[DFT (LDA)] WMoS4, sheet, +2.25% in-plane biaxial strain (remark: without LO-TO splitting): top optical phonon = 454 cm-1
[DFT (r2SCAN)] Pd4SiGe3 in I4mm, tetragonal: volume = 15 Å³/atom
[AM05] SiPbN2F2 in Cmmm, orthorhombic, 2.5 GPa: volume = 12 Å³/atom
[DFT (LDA)] BaCdPF in P4/nmm, tetragonal, biaxially strained by +4.5% in the (001) plane (remark: doubtful): mean electronic relative permittivity = 8.109, long-wavelength refractive index (mean over directions) = 2.848
[LAK] LiNbO3-type TiFeO3: net moment = 0.8 μB/atom
[DFT (PBEsol)] Zr2FeBiTe2 in P-4m2, tetragonal, biaxially strained by -3% in the (001) plane: net moment = 0.3 μB/atom
[MACE-MPA-0 (machine-learned potential)] Ge3S2Se in P-3m1, trigonal: elastic constant C44 = 50.75 GPa, Poisson's ratio (Hill average) = 0.291, longitudinal speed of sound in a polycrystal = 4.809 km/s, transverse speed of sound in a polycrystal = 2.610 km/s, elastic Debye temperature = 313.9 K
[GFN1-xTB (tight binding)] NbSSe in P3m1, trigonal: density of states within about 0.4 eV of the Fermi level = 1.036 states/eV per atom
[DFT (LDA)] zinc-blende cadmium(II) selenide: density = 5.837 g/cm³, mean distance to the nearest neighbour = 2.605 Å, lattice constant a = 6.016 Å, mean distance from the Cd site to its 4 nearest neighbours = 2.605 Å; vs expt.: density 5.66 g/cm³ (zinc blende), a = 6.05 Å (β (cubic))
[r²SCAN+rVV10] BaO in P4/nmm: volume = 20 Å³/atom
[DFT (LDA)] In3Al3N5P in P3m1, +2.4% biaxial strain in the (0001) plane, other dimensions held: density of states within about 0.4 eV of the Fermi level = 0.095 states/eV per atom
[GLLB-SC] monoclinic hafnium(IV) oxide, 6 GPa: computed smallest direct gap = 7.319 eV; vs expt.: HfO2 (monoclinic, P21/c) at ambient pressure: smallest direct gap 5.61 eV (powder, 300 K, diffuse reflectance)
[PBE+D3(BJ)] germanium(IV) oxide (GeO2) in I4_1/amd, tetragonal: computed band gap = 2.1 eV; vs expt.: GeO2 (rutile, P42/mnm): band gap 4.68 eV
[PET-OMat-S (machine-learned potential)] cubic Laves phase LuAl2 in Fd-3m, cubic: shear modulus (Hill average) = 63.25 GPa, Young's modulus (Hill average) = 151.0 GPa, elastic constant C11 = 173.0 GPa, elastic constant C12 = 36.75 GPa, elastic constant C44 = 60.19 GPa
[SevenNet-l3i5 (machine-learned potential)] YBiIn2O6 in P-3m1: energy of formation = -1.9 eV/atom
[PET-OMAD-S (machine-learned potential)] Mg2HgSe2S in Cmc2_1, orthorhombic: bulk modulus = 49 GPa